Simulation summary

LiAlWSiN₄ (R3m, rhombohedral) / hybrid DFT (HSE06) / calculated Eg 1.5 eV
InAl4As5 (C2221) / hybrid DFT (HSE06) / calculated Eg 2.1 eV
Al₂Ti₆N₉H₂ (P3̄m1, trigonal) / DFT (r2SCAN) / calculated Eg 0.0 eV
RbCuHfS3 (Cmcm) / r2SCAN+rVV10 / calculated Eg 1.0 eV; vs expt.: band gap 1.7 eV (powder, diffuse reflectance)
Ca3Ti2O7 (Pnma) / DD-r2SCANH / calculated Eg 4.7 eV; vs expt.: Ca3Ti2O7 (Cmc21): band gap 3.94 eV (single crystal, 300 K, optical absorption)
K₆SrI₈ (Fm3̄m, cubic) / DD-RSH-CAM with spin-orbit coupling / calculated Eg 6.5 eV
ordered Hf₀.₂₅Zr₀.₇₅MnFe₄ (P4̄3m, cubic) / DFT (r2SCAN) / calculated Eg 0.0 eV
MgAlSbTe (R3m) / r2SCAN+rVV10 / calculated Eg 1.9 eV
Hf₂ZnSi₂As₂ (P4̄m2, tetragonal) / DFT (PBEsol) / calculated Eg 0.0 eV
SbP (R3m, rhombohedral) / r2SCAN+rVV10 / calculated Eg 0.0 eV
LaY₃Rh₃PtSbTe₃ (R3m, rhombohedral) / hybrid DFT (HSE06) / calculated Eg 0.8 eV
Ag8Nb9S17F (P63mc) / hybrid DFT (HSE06) / calculated Eg 0.2 eV
LiGe₃N₄ (Aea2, orthorhombic) / hybrid DFT (HSE06) / calculated Eg 3.9 eV
Cs₄AgCdSnSb (Cm, monoclinic) / hybrid DFT (HSE06) / calculated Eg 0.9 eV
HgS (Pnma, orthorhombic) / hybrid DFT (HSE06) / calculated Eg 2.6 eV; vs expt.: HgS (red HgS, P3121): band gap 2.1 eV
Zn₆Mn₅Ge₃N₁₄ (P1, triclinic) / DFT (r2SCAN) / calculated Eg 0.3 eV